Formula  Symmetry  Theory  Remark  Result  experimental value
copper zirconium selenide (Cu$_2$ZrSe$_3$)  C2/m, #12  DFT-r2SCAN  -  lattice thermal conductivity along a at 300 K by the Boltzmann equation in r2SCAN 1.28 W/(m K); lattice thermal conductivity along b at 300 K by the Boltzmann equation in r2SCAN 1.77 W/(m K); lattice thermal conductivity along c at 300 K by the Boltzmann equation in r2SCAN 0.97 W/(m K); free path beyond which half of the heat is carried at 300 K by the Boltzmann equation in r2SCAN 32.5 nm; mean lattice thermal conductivity with one isotope of each element at 300 K by the Boltzmann equation in r2SCAN 1.37 W/(m K); share of the heat-carrying phonons' scattering that is by four-phonon collisions at 300 K by the Boltzmann equation in r2SCAN 16.2 %  -
barium scandium fluoride (BaSc$_2$F$_8$)  C2/m, #12  DFT-r2SCAN  -  lattice thermal conductivity along a at 300 K by the Boltzmann equation in r2SCAN 3.27 W/(m K); lattice thermal conductivity along b at 300 K by the Boltzmann equation in r2SCAN 2.68 W/(m K); lattice thermal conductivity along c at 300 K by the Boltzmann equation in r2SCAN 3.62 W/(m K); free path beyond which half of the heat is carried at 300 K by the Boltzmann equation in r2SCAN 8.3 nm; mean lattice thermal conductivity with one isotope of each element at 300 K by the Boltzmann equation in r2SCAN 3.16 W/(m K); share of the heat-carrying phonons' scattering that is by four-phonon collisions at 300 K by the Boltzmann equation in r2SCAN 6.0 %  -
ordered Mg$_{0.5}$Hg$_{0.25}$Cd$_{0.25}$S  I$\bar{4}$2m, #121  r2SCAN+rVV10  -  lattice thermal conductivity along a at 300 K by the Boltzmann equation in r2SCAN 4.19 W/(m K); lattice thermal conductivity along b at 300 K by the Boltzmann equation in r2SCAN 4.19 W/(m K); lattice thermal conductivity along c at 300 K by the Boltzmann equation in r2SCAN 1.96 W/(m K); free path beyond which half of the heat is carried at 300 K by the Boltzmann equation in r2SCAN 14.4 nm; mean lattice thermal conductivity with one isotope of each element at 300 K by the Boltzmann equation in r2SCAN 3.50 W/(m K); share of the heat-carrying phonons' scattering that is by four-phonon collisions at 300 K by the Boltzmann equation in r2SCAN 26.4 %  -
Te$_2$O$_5$  P2$_1$, #4  DFT-r2SCAN  -  lattice thermal conductivity along a at 300 K by the Boltzmann equation in r2SCAN 7.06 W/(m K); lattice thermal conductivity along b at 300 K by the Boltzmann equation in r2SCAN 9.14 W/(m K); lattice thermal conductivity along c at 300 K by the Boltzmann equation in r2SCAN 3.48 W/(m K); free path beyond which half of the heat is carried at 300 K by the Boltzmann equation in r2SCAN 48.2 nm; mean lattice thermal conductivity with one isotope of each element at 300 K by the Boltzmann equation in r2SCAN 6.49 W/(m K); share of the heat-carrying phonons' scattering that is by four-phonon collisions at 300 K by the Boltzmann equation in r2SCAN 7.9 %  -
Zn$_2$SiTe$_4$  I$\bar{4}$2m, #121  DFT-r2SCAN  -  lattice thermal conductivity along a at 300 K by the Boltzmann equation in r2SCAN 4.67 W/(m K); lattice thermal conductivity along b at 300 K by the Boltzmann equation in r2SCAN 4.67 W/(m K); lattice thermal conductivity along c at 300 K by the Boltzmann equation in r2SCAN 6.91 W/(m K); free path beyond which half of the heat is carried at 300 K by the Boltzmann equation in r2SCAN 113.5 nm; mean lattice thermal conductivity with one isotope of each element at 300 K by the Boltzmann equation in r2SCAN 5.55 W/(m K); share of the heat-carrying phonons' scattering that is by four-phonon collisions at 300 K by the Boltzmann equation in r2SCAN 9.6 %  -
zinc antimonide (ZnSb$_2$)  I4$_1$22, #98  r2SCAN+rVV10  without scattering by electrons  lattice thermal conductivity along a at 300 K by the Boltzmann equation in r2SCAN 1.96 W/(m K); lattice thermal conductivity along b at 300 K by the Boltzmann equation in r2SCAN 1.96 W/(m K); lattice thermal conductivity along c at 300 K by the Boltzmann equation in r2SCAN 2.71 W/(m K); mean lattice thermal conductivity with one isotope of each element at 300 K by the Boltzmann equation in r2SCAN 2.22 W/(m K); lattice thermal conductivity in its best direction at 300 K by the Boltzmann equation in r2SCAN 2.71 W/(m K)  -
zinc indium gallium selenide (ZnInGaSe$_4$)  I$\bar{4}$, #82  r2SCAN+rVV10  -  lattice thermal conductivity along a at 300 K by the Boltzmann equation in r2SCAN 6.33 W/(m K); lattice thermal conductivity along b at 300 K by the Boltzmann equation in r2SCAN 6.33 W/(m K); lattice thermal conductivity along c at 300 K by the Boltzmann equation in r2SCAN 6.15 W/(m K); free path beyond which half of the heat is carried at 300 K by the Boltzmann equation in r2SCAN 81.8 nm; mean lattice thermal conductivity with one isotope of each element at 300 K by the Boltzmann equation in r2SCAN 6.42 W/(m K); share of the heat-carrying phonons' scattering that is by four-phonon collisions at 300 K by the Boltzmann equation in r2SCAN 8.6 %  -
ZnAlAsS  R3m, #160  DFT-r2SCAN  -  lattice thermal conductivity along a at 300 K by the Boltzmann equation in r2SCAN 17.56 W/(m K); lattice thermal conductivity along b at 300 K by the Boltzmann equation in r2SCAN 17.56 W/(m K); lattice thermal conductivity along c at 300 K by the Boltzmann equation in r2SCAN 17.53 W/(m K); free path beyond which half of the heat is carried at 300 K by the Boltzmann equation in r2SCAN 181.3 nm; mean lattice thermal conductivity with one isotope of each element at 300 K by the Boltzmann equation in r2SCAN 18.10 W/(m K); share of the heat-carrying phonons' scattering that is by four-phonon collisions at 300 K by the Boltzmann equation in r2SCAN 11.0 %  -
Bi$_2$Te$_2$S  R$\bar{3}$m, #166  r2SCAN+rVV10  -  lattice thermal conductivity along a at 300 K by the Boltzmann equation in r2SCAN 2.72 W/(m K); lattice thermal conductivity along b at 300 K by the Boltzmann equation in r2SCAN 2.72 W/(m K); lattice thermal conductivity along c at 300 K by the Boltzmann equation in r2SCAN 0.77 W/(m K); free path beyond which half of the heat is carried at 300 K by the Boltzmann equation in r2SCAN 32.4 nm; mean lattice thermal conductivity with one isotope of each element at 300 K by the Boltzmann equation in r2SCAN 2.08 W/(m K); share of the heat-carrying phonons' scattering that is by four-phonon collisions at 300 K by the Boltzmann equation in r2SCAN 10.5 %  -
cerium hafnium oxide (CeHf$_3$O$_8$)  P1, #1  DFT-r2SCAN  -  lattice thermal conductivity along a at 300 K by the Boltzmann equation in r2SCAN 5.00 W/(m K); lattice thermal conductivity along b at 300 K by the Boltzmann equation in r2SCAN 5.28 W/(m K); lattice thermal conductivity along c at 300 K by the Boltzmann equation in r2SCAN 4.85 W/(m K); free path beyond which half of the heat is carried at 300 K by the Boltzmann equation in r2SCAN 27.3 nm; mean lattice thermal conductivity with one isotope of each element at 300 K by the Boltzmann equation in r2SCAN 5.06 W/(m K); share of the heat-carrying phonons' scattering that is by four-phonon collisions at 300 K by the Boltzmann equation in r2SCAN 5.4 %  -
chalcopyrite ZnSnP$_2$  I$\bar{4}$2d, #122  DFT-r2SCAN  -  lattice thermal conductivity along a at 300 K by the Boltzmann equation in r2SCAN 37.97 W/(m K); lattice thermal conductivity along b at 300 K by the Boltzmann equation in r2SCAN 37.97 W/(m K); lattice thermal conductivity along c at 300 K by the Boltzmann equation in r2SCAN 38.88 W/(m K); free path beyond which half of the heat is carried at 300 K by the Boltzmann equation in r2SCAN 411.2 nm; mean lattice thermal conductivity with one isotope of each element at 300 K by the Boltzmann equation in r2SCAN 43.74 W/(m K); share of the heat-carrying phonons' scattering that is by four-phonon collisions at 300 K by the Boltzmann equation in r2SCAN 14.2 %  thermal conductivity 4.2 W/(m K) (polycrystal, 300 K, flash thermal diffusivity)
sodium calcium lanthanum fluoride (NaCa$_2$LaF$_8$)  I4/mmm, #139  DFT-r2SCAN  -  lattice thermal conductivity along a at 300 K by the Boltzmann equation in r2SCAN 3.35 W/(m K); lattice thermal conductivity along b at 300 K by the Boltzmann equation in r2SCAN 3.35 W/(m K); lattice thermal conductivity along c at 300 K by the Boltzmann equation in r2SCAN 3.24 W/(m K); free path beyond which half of the heat is carried at 300 K by the Boltzmann equation in r2SCAN 13.6 nm; mean lattice thermal conductivity with one isotope of each element at 300 K by the Boltzmann equation in r2SCAN 3.32 W/(m K); share of the heat-carrying phonons' scattering that is by four-phonon collisions at 300 K by the Boltzmann equation in r2SCAN 12.0 %  -
potassium zinc telluride (K$_2$ZnTe$_2$)  Ibam, #72  r2SCAN+rVV10  -  lattice thermal conductivity along a at 300 K by the Boltzmann equation in r2SCAN 0.96 W/(m K); lattice thermal conductivity along b at 300 K by the Boltzmann equation in r2SCAN 0.76 W/(m K); lattice thermal conductivity along c at 300 K by the Boltzmann equation in r2SCAN 1.62 W/(m K); free path beyond which half of the heat is carried at 300 K by the Boltzmann equation in r2SCAN 18.7 nm; mean lattice thermal conductivity with one isotope of each element at 300 K by the Boltzmann equation in r2SCAN 1.12 W/(m K); share of the heat-carrying phonons' scattering that is by four-phonon collisions at 300 K by the Boltzmann equation in r2SCAN 9.4 %  -
MgHgSe2  Pmn21  r2SCAN+rVV10  -  lattice thermal conductivity along a at 300 K by the Boltzmann equation in r2SCAN 1.06 W/(m K); lattice thermal conductivity along b at 300 K by the Boltzmann equation in r2SCAN 0.43 W/(m K); lattice thermal conductivity along c at 300 K by the Boltzmann equation in r2SCAN 0.71 W/(m K); free path beyond which half of the heat is carried at 300 K by the Boltzmann equation in r2SCAN 6.9 nm; mean lattice thermal conductivity with one isotope of each element at 300 K by the Boltzmann equation in r2SCAN 0.75 W/(m K); share of the heat-carrying phonons' scattering that is by four-phonon collisions at 300 K by the Boltzmann equation in r2SCAN 37.0 %  -
HgZnS2  R3m  DFT-r2SCAN  -  lattice thermal conductivity along a at 300 K by the Boltzmann equation in r2SCAN 1.96 W/(m K); lattice thermal conductivity along b at 300 K by the Boltzmann equation in r2SCAN 1.96 W/(m K); lattice thermal conductivity along c at 300 K by the Boltzmann equation in r2SCAN 1.15 W/(m K); free path beyond which half of the heat is carried at 300 K by the Boltzmann equation in r2SCAN 9.2 nm; mean lattice thermal conductivity with one isotope of each element at 300 K by the Boltzmann equation in r2SCAN 1.72 W/(m K); share of the heat-carrying phonons' scattering that is by four-phonon collisions at 300 K by the Boltzmann equation in r2SCAN 31.1 %  -
AgGe$_3$Te$_4$  Pm, #6  r2SCAN+rVV10  without scattering by electrons; metallic, and in good metals electrons carry most of the heat; the lattice part leaves out scattering by electrons, so may be too high  lattice thermal conductivity along a at 300 K by the Boltzmann equation in r2SCAN 1.39 W/(m K); lattice thermal conductivity along b at 300 K by the Boltzmann equation in r2SCAN 1.75 W/(m K); lattice thermal conductivity along c at 300 K by the Boltzmann equation in r2SCAN 1.09 W/(m K); mean lattice thermal conductivity with one isotope of each element at 300 K by the Boltzmann equation in r2SCAN 1.45 W/(m K); lattice thermal conductivity in its best direction at 300 K by the Boltzmann equation in r2SCAN 1.75 W/(m K)  -
PrLuSe3  Cmcm  DFT-r2SCAN  -  lattice thermal conductivity along a at 300 K by the Boltzmann equation in r2SCAN 2.94 W/(m K); lattice thermal conductivity along b at 300 K by the Boltzmann equation in r2SCAN 1.63 W/(m K); lattice thermal conductivity along c at 300 K by the Boltzmann equation in r2SCAN 1.68 W/(m K); free path beyond which half of the heat is carried at 300 K by the Boltzmann equation in r2SCAN 12.4 nm; mean lattice thermal conductivity with one isotope of each element at 300 K by the Boltzmann equation in r2SCAN 2.11 W/(m K); share of the heat-carrying phonons' scattering that is by four-phonon collisions at 300 K by the Boltzmann equation in r2SCAN 10.0 %  -
rubidium scandium oxide (RbScO$_2$)  R$\bar{3}$m, #166  DFT-r2SCAN  -  lattice thermal conductivity along a at 300 K by the Boltzmann equation in r2SCAN 9.80 W/(m K); lattice thermal conductivity along b at 300 K by the Boltzmann equation in r2SCAN 9.80 W/(m K); lattice thermal conductivity along c at 300 K by the Boltzmann equation in r2SCAN 6.13 W/(m K); free path beyond which half of the heat is carried at 300 K by the Boltzmann equation in r2SCAN 17.0 nm; mean lattice thermal conductivity with one isotope of each element at 300 K by the Boltzmann equation in r2SCAN 8.63 W/(m K); share of the heat-carrying phonons' scattering that is by four-phonon collisions at 300 K by the Boltzmann equation in r2SCAN 9.9 %  -
Ruddlesden–Popper Sr$_3$Zr$_2$O$_7$  Cmc2$_1$, #36  DFT-r2SCAN  -  lattice thermal conductivity along a at 300 K by the Boltzmann equation in r2SCAN 2.12 W/(m K); lattice thermal conductivity along b at 300 K by the Boltzmann equation in r2SCAN 2.32 W/(m K); lattice thermal conductivity along c at 300 K by the Boltzmann equation in r2SCAN 2.41 W/(m K); free path beyond which half of the heat is carried at 300 K by the Boltzmann equation in r2SCAN 27.2 nm; mean lattice thermal conductivity with one isotope of each element at 300 K by the Boltzmann equation in r2SCAN 2.29 W/(m K); share of the heat-carrying phonons' scattering that is by four-phonon collisions at 300 K by the Boltzmann equation in r2SCAN 10.0 %  -
zinc manganese sulfide (Zn$_3$MnS$_4$)  P3m1, #156  r2SCAN+rVV10  without scattering by spins  lattice thermal conductivity along a at 300 K by the Boltzmann equation in r2SCAN 20.82 W/(m K); lattice thermal conductivity along b at 300 K by the Boltzmann equation in r2SCAN 20.82 W/(m K); lattice thermal conductivity along c at 300 K by the Boltzmann equation in r2SCAN 16.64 W/(m K); mean lattice thermal conductivity with one isotope of each element at 300 K by the Boltzmann equation in r2SCAN 20.44 W/(m K); lattice thermal conductivity in its best direction at 300 K by the Boltzmann equation in r2SCAN 20.82 W/(m K)  -
lanthanum gallium nitride (La$_2$GaN$_3$)  C2/c, #15  r2SCAN+rVV10  -  lattice thermal conductivity along a at 300 K by the Boltzmann equation in r2SCAN 3.14 W/(m K); lattice thermal conductivity along b at 300 K by the Boltzmann equation in r2SCAN 3.15 W/(m K); lattice thermal conductivity along c at 300 K by the Boltzmann equation in r2SCAN 3.35 W/(m K); free path beyond which half of the heat is carried at 300 K by the Boltzmann equation in r2SCAN 38.9 nm; mean lattice thermal conductivity with one isotope of each element at 300 K by the Boltzmann equation in r2SCAN 3.21 W/(m K); share of the heat-carrying phonons' scattering that is by four-phonon collisions at 300 K by the Boltzmann equation in r2SCAN 7.4 %  -
monoclinic ZnAs$_2$  -  DFT-r2SCAN  -  lattice thermal conductivity along a at 300 K by the Boltzmann equation in r2SCAN 9.68 W/(m K); lattice thermal conductivity along b at 300 K by the Boltzmann equation in r2SCAN 9.36 W/(m K); lattice thermal conductivity along c at 300 K by the Boltzmann equation in r2SCAN 12.29 W/(m K); free path beyond which half of the heat is carried at 300 K by the Boltzmann equation in r2SCAN 195.1 nm; mean lattice thermal conductivity with one isotope of each element at 300 K by the Boltzmann equation in r2SCAN 10.53 W/(m K); share of the heat-carrying phonons' scattering that is by four-phonon collisions at 300 K by the Boltzmann equation in r2SCAN 7.0 %  -
rubidium mercury tin selenide (Rb$_2$HgSnSe$_4$)  I$\bar{4}$2m, #121  r2SCAN+rVV10  -  lattice thermal conductivity along a at 300 K by the Boltzmann equation in r2SCAN 0.57 W/(m K); lattice thermal conductivity along b at 300 K by the Boltzmann equation in r2SCAN 0.57 W/(m K); lattice thermal conductivity along c at 300 K by the Boltzmann equation in r2SCAN 1.13 W/(m K); free path beyond which half of the heat is carried at 300 K by the Boltzmann equation in r2SCAN 11.6 nm; mean lattice thermal conductivity with one isotope of each element at 300 K by the Boltzmann equation in r2SCAN 0.76 W/(m K); share of the heat-carrying phonons' scattering that is by four-phonon collisions at 300 K by the Boltzmann equation in r2SCAN 14.4 %  -
Na3NiO3  P-1  DFT-r2SCAN  without scattering by spins  lattice thermal conductivity along a at 300 K by the Boltzmann equation in r2SCAN 2.40 W/(m K); lattice thermal conductivity along b at 300 K by the Boltzmann equation in r2SCAN 2.87 W/(m K); lattice thermal conductivity along c at 300 K by the Boltzmann equation in r2SCAN 2.64 W/(m K); mean lattice thermal conductivity with one isotope of each element at 300 K by the Boltzmann equation in r2SCAN 2.65 W/(m K); lattice thermal conductivity in its best direction at 300 K by the Boltzmann equation in r2SCAN 2.93 W/(m K)  -